DFT results

Task: estimate the DFT (LDA) result for Ti5C3Si2 in C2/m, monoclinic.
Answer: theoretical E_gap 0.00 eV

Q: What does DFT (r2SCAN) give for Pd3In in Pm-3m?
A: The a-axis length is 3.999 angstrom.

Task: estimate the MS-PBEl result for La6In2NF in Fm-3m, cubic.
Answer: density of states N(E) averaged over approximately E_F ± 0.4 eV 0.691 states/eV per atom

Task: estimate the HSEsol result for the (101) facet of K2SCl4Br2 in I4/m, tetragonal (11.3 Å film).
Answer: CBM depth below vacuum 3.98 eV

Task: estimate the DFT (r2SCAN) result for Ti at the Mn position (Ti_Mn) in MnNi7 in Fm-3m, cubic (1 in 4).
Answer: density of states N(E) averaged over approximately E_F ± 0.4 eV 0.939 states/eV per atom, spin polarization near the Fermi level -63.16 % and maximum local spin moment 3.643 μ_B

Q: What does HSEsol give for Ca2SnSe4 in Pbam, orthorhombic (remark: doubtful)?
A: The hole eff. mass (directional harmonic avg.) is 0.637 mₑ.

Task: estimate the rVV10 result for ZrCl2 in Fmm2.
Answer: theoretical E_gap 0.77 eV

Q: What does HISS give for the (110) surface of Sr2MgSn in Fm-3m (17.0 Å film)?
A: The theoretical E_gap is 0.00 eV.

Task: estimate the DFT-PBEsol result for Mn at the Ni position (Mn_Ni) in PtNiCuAl in Pmmm, orthorhombic (1 in 8).
Answer: density of states N(E) averaged over approximately E_F ± 0.4 eV 0.356 states/eV per atom, spin polarization near the Fermi level -17.38 %, total spin magnetic moment of the cell 3.651 μ_B and maximum local spin moment 3.346 μ_B

In experiments on WTe2 (Pmn21), the band gap is 0.07 eV (nanostructure, 1 layer, micro-focus laser ARPES at 30-40 K).
Task: estimate the rVV10 result for a sheet of 1T'-WTe2 in P21/m, monoclinic (3 layers).
Answer: theoretical E_gap 0.00 eV

Task: estimate the hybrid DFT (HSE06) result for Sc substituting for Ga (2-fold site) in FeGa3 in P42/mnm (1 in 24) (remark: doubtful: it includes the strain energy of another functional's geometry).
Answer: energy of substitution -0.05 eV

Q: What does DFT (r2SCAN) give for the (110) facet of Cr3Si4 in I4/mmm, tetragonal (8.5 Å film)?
A: The theoretical E_gap is 0.00 eV.